Calculated properties

TiPt4S4Se6 (P3m1, #156) was studied in r2SCAN+D3(BJ), where its electronic density of states near the Fermi level (within about 0.4 eV) equals 0.184 states/eV per atom.
Au2NiSn (P4/mmm, #123) was studied in DFT-LDA, where its electronic density of states near the Fermi level (within about 0.2 eV) equals 0.587 states/eV per atom.
Hf2Ir3Ni3 (Pmmm, #47) ((010) biaxial strain, ε = +1.5%) was studied in r2SCAN meta-GGA, where its unit cell dimension a equals 3.911 Å, its b-axis length equals 3.814 Å, its c-axis lattice parameter equals 7.675 Å, its ρ_calc equals 16.10 g cm⁻³, its mean nearest-neighbour (NN) spacing equals 2.698 Å and its shortest Ir nearest-neighbour distance equals 2.686 Å.
K2OsO2F4 (C2/m) was studied in r2SCAN meta-GGA (remark: doubtful), where its electron effective mass m* equals 5.04 m_0.
ordered Mg0.25Zn0.75O (Pmc21, #26) (sheared by +3% between the [010] and [001] axes) was studied in HSE06 hybrid DFT, where its calculated bandgap equals 3.02 eV. In the lab, Mg0.25Zn0.75O (alloy, P63mc) shows a band gap of 3.83 eV (film, optical absorption).
Na3Tl3Ga2N6 (P-6, #174) was studied in SevenNet-l3i5 (machine-learned potential) (remark: without LO-TO splitting), where its ω_max(Γ) equals 614 1/cm.
Within r2SCAN meta-GGA, CrP (I41md) (on the lattice of VP) is found to have a magnetic moment of 0.59 Bohr magnetons per atom.
CdSn2O2Cl2 (C2/m, #12) was studied in rev-vdW-DF2, where its atomic volume equals 21.3 Å³/atom.
bcc elemental phosphorus was studied in r2SCAN+D3(BJ), where its electronic density of states near the Fermi level (within about 0.2 eV) equals 0.435 states/eV per atom, its Fermi velocity averaged over the Fermi surface equals 16.89 10⁵ m/s and its energy relative to the R-3m phase equals 814.4 meV per atom.
Cd3BeS2Te2 (Pm, #6) ((001) biaxial strain, ε = +0.75%) was studied in DFT (PBEsol), where its electron effective mass m* equals 0.12 m_0.
Within mBEEF, Mo3WSe8 (Cm) (remark: doubtful: it includes the strain energy of another functional's geometry) is found to have a total energy with respect to the R3m-ordered phase of 0.305 meV per atom.
ScIn2Al2N5 (R3m) was studied in r2SCAN meta-GGA, where its unit cell dimension a equals 3.335 Å, its c-axis lattice parameter equals 82.74 Å, its ρ_calc equals 4.984 g cm⁻³ and its mean nearest-neighbour (NN) spacing equals 1.996 Å.